DFT results

Formula; Space group; System; Theory; Remark; Calculated bandgap energy [eV]; experiment
InB2N3; P63/m, #176; under an applied pressure of 2 GPa; B1WC; -; 2.83; -
Mn3N; P6322, #182; -; HSE12s; -; 0.00; -
NbAl8; I4/mmm; -; HSE06; -; 0.00; -
rhombohedral potassium niobate; R3m, #160; -; HSE06; -; 3.89; -
HgZn4SeTe4; Cm, #8; under an applied pressure of 6 GPa; CAM-B3LYP; -; 4.64; -
AgCuIn2Te4; I-42m, #121; -; M06-HF; -; 5.56; -
Hf4AlC2Se; P-6m2, #187; +1.5% biaxial strain parallel to (0001), zero out-of-plane strain; SG4; -; 0.00; -
cadmium hexafluorozirconate; R-3, #148; -; PBE0; -; 8.96; -
Li2CaGe; Fm-3m; -; vdW-DF-C09; -; 0.00; -
CH3SiNO; Pnma, #62; -; evGW0@r²SCAN; -; 9.20; -
C14H8Se2; P21/c; +2% biaxial strain in the (100) plane; r²SCAN+D3(BJ); -; 2.59; -
SrCu3Ge4O12; Im-3; +2% biaxial strain in the (001) plane; HSEsol; -; 3.15; -
GaAlNBi; Pmn21, #31; -; r²SCAN+D4; -; 0.00; -
SrCuCrS3; P21/m, #11; up-down-up-down spin configuration; HSE06; -; 1.68; -
NiIr2Se4; C2/m, #12; uniaxial [001] strain of -2.4%; HSE06; -; 0.00; -
ZrFe2Sb; P63/mmc, #194; -; r²SCAN; not the ground state; 0.00; -
In2PbCl2Br2; C2/m, #12; +2.4% (001) biaxial strain; DD-r²SCANH; -; 2.84; -
Al5PSb4; I-4; -; HSE06; -; 1.78; -
Cs3KRb2Se6; Imm2; on the lattice of Cs3KRb2S6; HSE06; -; 2.30; -
LaNi2C4; I41/amd; on the lattice of LaNi2O4; r²SCAN; -; 0.00; -
Ba2Au6SiGe; P4mm; at 6 GPa; r²SCAN; -; 0.00; -
Li2EuGeS4; I-42m, #121; +1.5% (100) biaxial strain; r²SCAN; -; 0.16; unstrained Li2EuGeS4 (I-42m): band gap 2.54 eV
epsilon-Au3In; -; sheared by +0.75% between the [010] and [100] axes; r²SCAN; -; 0.00; -
MgCd2Zn4Te7; R3m, #160; -; HSE06; -; 1.78; -